Simulation summary

Formula & Symmetry & System & Functional & Remark & Result & expt. \\
\hline
FeSi-type RuGe & - & - & r²SCAN & - & BTE-calculated LTC along the a axis at 300 K using r2SCAN 8.95 W/(m K); b-axis κ$_l$ at T = 300 K obtained by solving the BTE with the r²SCAN functional 8.95 W/(m K); lattice thermal conductivity along [001] at 300 K obtained by solving the BTE with r2SCAN force constants 8.95 W/(m K); mean free path above which phonons carry half of the heat at 300 K (Boltzmann transport, r²SCAN) 33.7 nm; directionally averaged lattice thermal conductivity κ$_l$ at 300 K for a monoisotopic composition (Peierls–Boltzmann equation, r2SCAN) 9.33 W/(m K); four-phonon contribution to the total scattering rate of heat-carrying phonons at 300 K (BTE, r2SCAN) 4.0 % & - \\
La$_3$NiGa$_{10}$ & Pmmm & - & r²SCAN+rVV10 & - & formation energy -0.67 eV per atom & - \\
Sm2(CN2)3 & C2/m & - & Boltzmann equation in r²SCAN & - & relative coherence contribution to the lattice thermal conductivity at 300 K (BTE, r2SCAN) 2.64 %; ratio of maximum to minimum directional lattice thermal conductivity at 300 K from the Boltzmann transport equation with the r2SCAN functional 2.02; smallest principal value of the lattice thermal conductivity tensor at 300 K from the Boltzmann transport equation with r²SCAN 5.57 W/(m K); average frequency-normalised phonon linewidth at 300 K (Boltzmann transport, r2SCAN) 1.80 %; mean phonon thermal conductivity at 300 K calculated with the r2SCAN functional 7.93 W/(m K) & - \\
zinc antimonate & P4$_2$/mnm & - & HSE & - & theoretical E$_{gap}$ 2.85 eV & band gap 3.38 eV (tri-rutile, single crystal, optical absorption) \\
chromium monoboride & Cmcm & - & r²SCAN & - & ρ 6.31 g/cm³; ΔE vs. competing phases 7 meV/atom; cohesion energy 5.26 eV per atom; DOS at the Fermi level 0.53 per eV per atom & density 6.17 g/cm³ (orthorhombic) \\
rock-salt indium(III) arsenide(3 1 1) slab & Fm$\bar{3}$m & - & r²SCAN & - & work function Φ 4.75 eV & InAs (zincblende, F-43m): work function 4.55 eV \\
MgHfO3 & R3c & - & r²SCAN & without LO-TO splitting & highest phonon wavenumber at q = 0 (without LO–TO splitting) 762 cm⁻¹ & - \\
molybdenum sulfide selenide & P$\bar{3}$m1 & - & HSE & - & theoretical lowest direct bandgap 1.99 eV & - \\
PbCu2CdSeS3 & Cm & temperature: 300, mass of: Pb, mass: 118.7 & Boltzmann equation in r²SCAN, with Pb's mass set to 118.7 & - & average frequency-normalised phonon broadening at 300 K from Boltzmann transport in r2SCAN with a modified mass for one element 2.57 %; wave-like tunneling fraction of the lattice thermal conductivity at 300 K from the Boltzmann transport equation in r2SCAN with the mass of one element altered 2.55 %; four-phonon scattering fraction for heat-carrying modes at 300 K from the Boltzmann transport equation with r2SCAN and an altered atomic mass for one element 17.1 %; mean free path above which phonons carry half of the heat at 300 K (Boltzmann transport equation, r²SCAN, altered mass for one element) 93.7 nm & - \\
Mn$_5$B$_6$(1 1 1) slab & Cmmm & - & r²SCAN & - & γ$_{surf}$ 2.40 J/m² & - \\
MgHfN$_2$ & I4$_1$/amd & temperature: 300 & Boltzmann equation in the hybrid HSE06 & - & HSE06-BTE ⟨κ$_l$⟩ at 300 K 15.33 W/(m K); HSE06-BTE phonon thermal conductivity at 300 K, minimised over all directions 13.86 W/(m K); max/min LTC anisotropy at 300 K (DFT-HSE06 + BTE) 1.16; HSE06-BTE average phonon linewidth normalized by frequency at 300 K 1.59 %; fractional contribution of the wave-like channel to κ$_{ph}$ at T = 300 K (BTE, HSE06 force constants) 1.96 % & - \\
Na6ZnO4 & P63mc & - & HSE06, without spin-orbit coupling & - & theoretical bandgap of the photodiode absorber 3.15 eV & - \\
Ti$_5$AlSb$_2$ & I4/mcm & - & r²SCAN & - & width of the hyperbolic energy window 0.00 eV; chroma 5; L* value 73; a* (CIE 1976 L*a*b*) 3; b* color value (+ yellow, − blue) 3; minimum plasma energy over polarizations 1.78 eV & - \\
Cu2 Ge2 Tm1 & I4/mmm, No. 139 & - & r²SCAN & - & room-temperature resistivity 13.6 μΩ-cm & - \\
Y$_3$In$_5$O$_{12}$ & Ia$\bar{3}$d & - & r²SCAN & - & static dielectric constant ε$_0$ 17.0 & - \\
MgHg$_{12}$ & Im$\bar{3}$ & - & r²SCAN & - & ρ 12.45 g/cm³; cohesion energy 0.58 eV per atom; DOS at the Fermi level 0.35 per eV per atom & - \\
Ag$_2$BeSnS$_4$ & I$\bar{4}$ & - & an optimally tuned hybrid with spin-orbit coupling & - & theoretical E$_{gap}$ 2.39 eV & - \\
stannite-type Cu$_2$ZnSiTe$_4$ & - & temperature: 300, mass of: Zn, mass: 112.4 & Boltzmann equation in r²SCAN+rVV10, with Zn's mass set to 112.4 & - & wave-like tunneling fraction of the lattice thermal conductivity at 300 K from the Boltzmann transport equation in r2SCAN with the mass of one element altered 1.19 %; four-phonon scattering fraction for heat-carrying modes at 300 K from the Boltzmann transport equation with r2SCAN and an altered atomic mass for one element 14.4 %; mean free path above which phonons carry half of the heat at 300 K (Boltzmann transport equation, r²SCAN, altered mass for one element) 155.8 nm; κ$_L$ along a at 300 K (BTE, r2SCAN, one element's mass modified) 8.20 W/(m K); b-axis lattice thermal conductivity at 300 K (BTE, r2SCAN) with the atomic mass of one element changed 8.20 W/(m K); lattice thermal conductivity along the c axis at 300 K (BTE, r2SCAN, one element's mass modified) 7.19 W/(m K) & - \\
Y$_2$W$_2$O$_7$ & R3m & - & r²SCAN & - & mean free path above which phonons carry half of the heat at 300 K (Boltzmann transport, r²SCAN) 9.8 nm; four-phonon contribution to the total scattering rate of heat-carrying phonons at 300 K (BTE, r2SCAN) 5.6 % & - \\
Bi$_8$Te$_3$(0001) slab & R$\bar{3}$m & - & r²SCAN+D4 & - & γ$_{surf}$ 0.19 J/m² & - \\
orthorhombic La$_2$TiO$_5$ & - & - & r²SCAN & - & κ$_L$ along the highest-κ direction at 300 K (r2SCAN, BTE) 4.37 W/(m K) & - \\
ZnTiN2 & Pna21 & - & r²SCAN & without LO-TO splitting & highest phonon wavenumber at q = 0 (without LO–TO splitting) 771 cm⁻¹ & - \\
In$_4$Sb$_2$Se$_9$ & P$\bar{3}$c1 & - & r²SCAN & - & κ$_L$ along the highest-κ direction at 300 K (r2SCAN, BTE) 0.90 W/(m K) & - \\
CrSiSe$_3$ & R$\bar{3}$ & - & r²SCAN+rVV10 & - & mean free path above which phonons carry half of the heat at 300 K (Boltzmann transport, r²SCAN) 124.9 nm; four-phonon contribution to the total scattering rate of heat-carrying phonons at 300 K (BTE, r2SCAN) 4.0 % & - \\
Fe$_4$CoSiB$_2$(1 0 2) slab & I4/mcm & - & r²SCAN & - & γ$_{surf}$ 2.20 J/m² & - \\
β-hafnium(IV) fluoride(1 1 0) slab & - & - & r²SCAN & - & γ$_{surf}$ 0.57 J/m² & - \\
Mg$_2$GaSbO$_6$ & R3 & - & r²SCAN & - & BTE-calculated LTC along the a axis at 300 K using r2SCAN 11.88 W/(m K); b-axis κ$_l$ at T = 300 K obtained by solving the BTE with the r²SCAN functional 11.88 W/(m K); lattice thermal conductivity along [001] at 300 K obtained by solving the BTE with r2SCAN force constants 13.64 W/(m K); mean free path above which phonons carry half of the heat at 300 K (Boltzmann transport, r²SCAN) 71.7 nm; directionally averaged lattice thermal conductivity κ$_l$ at 300 K for a monoisotopic composition (Peierls–Boltzmann equation, r2SCAN) 12.57 W/(m K); four-phonon contribution to the total scattering rate of heat-carrying phonons at 300 K (BTE, r2SCAN) 3.9 % & - \\
BaMg$_{10}$Ag$_2$ & Fmmm & - & r²SCAN & - & clean-limit λ$_L$ (r2SCAN, SOC-corrected where applicable) 50 nm; ξ$_0$ (clean limit, r2SCAN + any SOC correction) 5158 nm; λ × mean-squared phonon energy from r2SCAN (SOC correction included, if any) 127 meV²; ω$_{log}$ (r2SCAN, with any SOC correction) 14.0 meV; thermodynamic critical field μ₀H_c(T = 0 K) 1 mT & - \\
ordered In$_{0.75}$Al$_{0.25}$N & Pmn2$_1$ & - & r²SCAN & - & bulk modulus K 157 GPa & - \\
Cu$_2$MgIn$_2$S$_5$ & C2 & wavelength: 248 & HSE06 with independent particles & - & absorption coefficient α at λ = 248 nm from the HSE06 band structure 34.22 per μm; HSE06 high-frequency dielectric constant in the independent-particle approximation 5.63 & - \\
B1 Li2 O3 Rb1 & Pnma, No. 62 & - & DD-r²SCANH with spin-orbit coupling & - & theoretical E$_{gap}$ 8.66 eV & - \\
CdI2-type silicon disulfide & - & - & PBEsol, with HSE06's band energies & - & electron weighted mobility μ$_w$ (mobility × DOS mass^(3/2)) 330 cm²/Vs; electron mobility along the c axis of a tetragonal, trigonal or hexagonal crystal 10 cm²/Vs & - \\